DFT results

We ran r2SCAN on Sc3Ni15Rh5P6 (R3m) and found that its average volume per atom is 12.3 A^3/atom.

We ran r²SCAN+rVV10 on yttrium gallium telluride (YGaTe2) (R-3m) and found that its average volume per atom is 30.7 A^3/atom.

When anorpiment (As2S3) (P-1) is calculated with r²SCAN+rVV10, the average volume per atom is 24.7 A^3/atom. When As2S3 (P-1) is measured, the volume is 24.42 Å³/atom (diffraction).

We ran PBEsol on the Mg-Ir-Pt-Al compound MgIrPtAl (F-43m) and found that its average volume per atom is 14.2 A^3/atom.

We ran r2SCAN on thallium lanthanum telluride (TlLa5Te8) (I-4) and found that its average volume per atom is 33.5 A^3/atom.

We ran r2SCAN on manganese nickel phosphide (MnNiP) (P-62m) and found that its average volume per atom is 11.8 A^3/atom.

When ordered Hf0.5Zr0.5S (P63/mmc) is calculated with r2SCAN, the average volume per atom is 17.7 A^3/atom.

When rock-salt LiCl (Fm-3m) is calculated with r2SCAN, the average volume per atom is 16.7 A^3/atom. Experiment gives LiCl (Fm-3m) a volume of 17.00 Å³/atom (diffraction).

When Gd3MgH8 (Pm-3m) is calculated with r2SCAN, the average volume per atom is 11.5 A^3/atom.

When BeCN2 (Fmm2) is calculated with r2SCAN, the average volume per atom is 11.8 A^3/atom.

When NbS2Cl2 (C2/m) is calculated with optB86b-vdW, the average volume per atom is 21.6 A^3/atom. As measured, it has a volume of 21.75 Å³/atom (diffraction).

We ran r2SCAN on pyrochlore Cd2Ta2O7 and found that its average volume per atom is 12.8 A^3/atom. As measured, it has a volume of 12.71 Å³/atom (diffraction).

When strontium tin chloride (SrSn2Cl6) (P212121) is calculated with r²SCAN+rVV10, the average volume per atom is 25.7 A^3/atom.

We ran r2SCAN on SrTeO3 (Ama2) and found that its average volume per atom is 16.6 A^3/atom. Experiment gives SrTeO3 (C2) a volume of 17.89 Å³/atom (295 K, diffraction).

We ran r2SCAN on lithium lanthanum copper phosphide (LiLaCu2P2) (P-3m1) and found that its average volume per atom is 16.2 A^3/atom.

When strontium magnesium arsenide (Sr2Mg7As6) (R-3) is calculated with r2SCAN, the average volume per atom is 23.9 A^3/atom.

We ran r²SCAN+rVV10 on Sc2Ni2Sn (P4/mbm) and found that its average volume per atom is 16.6 A^3/atom. Experimentally, it has a volume of 17.00 Å³/atom (diffraction).

We ran r2SCAN on RbOH (P4/nmm) and found that its average volume per atom is 15.8 A^3/atom.

We ran r²SCAN+rVV10 on CuSe (F-43m) and found that its average volume per atom is 19.9 A^3/atom. In experiments on CuSe (P63/mmc), the volume is 19.31 Å³/atom (diffraction).

We ran r2SCAN on PbMgTeO6 (P312) and found that its average volume per atom is 11.8 A^3/atom.

We ran r2SCAN on potassium indium hydride (KInH3) (Pm-3m) and found that its average volume per atom is 15.0 A^3/atom.

We ran r2SCAN on strontium lanthanum niobium oxide (Sr2LaNbO6) (R3) and found that its average volume per atom is 15.3 A^3/atom.

We ran r²SCAN+rVV10 on RbBiCr2O8 (C2/m) and found that its average volume per atom is 17.1 A^3/atom. As measured, RbBiCr2O8 (Pnna) has a volume of 15.76 Å³/atom (293 K, diffraction).

We ran r2SCAN on ordered Ga0.25Al0.75 (Pm-3m) and found that its average volume per atom is 16.1 A^3/atom.